Computed values

stannite Cu2SiTe4Zn (space group #121), under uniaxial strain of +1.5% in the [110] direction / r2SCAN (remark: without LO-TO splitting) / top optical phonon 343 cm⁻¹
BiI6Li2Na (space group #146) / HSE06 (remark: without LO-TO splitting) / top optical phonon 199 cm⁻¹
Cd5MgTe6 (space group #21), [010]–[001] shear strain: +3% / PBEsol (remark: without LO-TO splitting) / top optical phonon 248 cm⁻¹
Bi3AsS3Te3 (space group Pm), on the lattice of Bi3SbS3Te3 / rVV10 (remark: without LO-TO splitting) / top optical phonon 210 cm⁻¹
β-V2O5 (space group P21/m), +1.2% uniaxial strain along [100] / HSE06+D3(BJ) (remark: without LO-TO splitting) / top optical phonon 1160 cm⁻¹ [measured: unstrained V2O5 (P21/m): highest zone-centre phonon = 1017 cm⁻¹ (powder, Raman spectroscopy)]
Au2S3Te (space group #9) / PBEsol (remark: without LO-TO splitting) / top optical phonon 349 cm⁻¹
M'-yttrium orthotantalate, -0.5% (010) biaxial strain / r2SCAN (remark: without LO-TO splitting) / top optical phonon 820 cm⁻¹ [measured: unstrained YTaO4 (M' (modified monoclinic), P2/c): highest zone-centre phonon = 818 cm⁻¹ (powder, Raman-active modes only, Raman spectroscopy)]
indium orthophosphate (InPO4) (space group #82) / r2SCAN (remark: without LO-TO splitting) / top optical phonon 1036 cm⁻¹
SeO2 (space group P42/mbc) / r²SCAN+D3(BJ) (remark: without LO-TO splitting) / top optical phonon 943 cm⁻¹
Au5Mn (space group #189), [0001]–[1-100] shear strain: +2.25% / PET-OMat-S (machine-learned potential) (remark: without LO-TO splitting) / top optical phonon 157 cm⁻¹
K2PbTe4Ti (space group #10) / SevenNet-0 (machine-learned potential) (remark: without LO-TO splitting) / top optical phonon 158 cm⁻¹
BaSrCa2O2Te2 (space group P3m1), +2.4% biaxial strain in the (0001) plane / PBEsol (remark: without LO-TO splitting) / top optical phonon 546 cm⁻¹
CdSe2Zn (space group #186) / r2SCAN (remark: without LO-TO splitting) / top optical phonon 233 cm⁻¹
GeSe4Sn (space group #112) / PBEsol (remark: without LO-TO splitting) / top optical phonon 301 cm⁻¹
La2Ir2Ag (space group Immm) / PBEsol (remark: without LO-TO splitting) / top optical phonon 177 cm⁻¹
AsBiCu2Sb2Sn2 (space group #5) / LDA (remark: doubtful: it relaxed to a cell whose proportions differ from the given one's by over 8%; without LO-TO splitting) / top optical phonon 266 cm⁻¹
tetragonal scheelite bismuth vanadium tetraoxide, -3% (110) biaxial strain / PBEsol (remark: without LO-TO splitting) / top optical phonon 824 cm⁻¹ [measured: unstrained BiVO4 (monoclinic scheelite (clinobisvanite), C2/c): highest zone-centre phonon = 826 cm⁻¹ (powder, Raman spectroscopy)]
Ag2Cu3Ta (space group #99) / EAM (force field) (remark: doubtful: it relaxed to a cell whose proportions differ from the given one's by over 8%; without LO-TO splitting) / top optical phonon 220 cm⁻¹
Mo2S5SeV (space group #156) / r²SCAN+D3(BJ) (remark: without LO-TO splitting) / top optical phonon 469 cm⁻¹
Ba3LaO4 (space group #12), -4.5% biaxial strain parallel to (001), zero out-of-plane strain / r2SCAN (remark: without LO-TO splitting) / top optical phonon 414 cm⁻¹
AgGa2SbTe2 (space group I-4m2) / LDA (remark: without LO-TO splitting) / top optical phonon 225 cm⁻¹
Mg6SeTe5 (space group #146), +3% (10-10) biaxial strain / PBEsol (remark: without LO-TO splitting) / top optical phonon 265 cm⁻¹
chalcopyrite CuGaSe2 (space group I-42d), +0.8% uniaxial strain along [100] / PBEsol (remark: without LO-TO splitting) / top optical phonon 243 cm⁻¹ [measured: unstrained CuGaSe2 (chalcopyrite, I-42d): highest zone-centre phonon = 273 cm⁻¹ (single crystal, E mode, Raman)]
Cd4Mg2SSe4Te (space group #12), -2.25% (001) biaxial strain / N12 (remark: without LO-TO splitting) / top optical phonon 239 cm⁻¹
AlRu3Sc2 (space group #65) / HSE12s (remark: without LO-TO splitting) / top optical phonon 316 cm⁻¹
AlBrS (space group #31) / r²SCAN+D3(BJ) (remark: without LO-TO splitting) / top optical phonon 481 cm⁻¹
NbPd3Ta (space group #63) / r2SCAN (remark: without LO-TO splitting) / top optical phonon 228 cm⁻¹
Si4GeC3 (space group P-43m), +0.8% biaxial strain in the (001) plane / PBEsol (remark: without LO-TO splitting) / top optical phonon 646 cm⁻¹
AuPdSnZr (space group #216) / vdW-DF3-opt1 (remark: without LO-TO splitting) / top optical phonon 140 cm⁻¹
MoTa (space group #65) / r2SCAN (remark: without LO-TO splitting) / top optical phonon 219 cm⁻¹
Cd4S2Se3Zn (space group #160) / r2SCAN (remark: without LO-TO splitting) / top optical phonon 295 cm⁻¹
chalcopyrite cadmium germanium diphosphide, -0.5% (001) biaxial strain / HSE06 (remark: without LO-TO splitting) / top optical phonon 395 cm⁻¹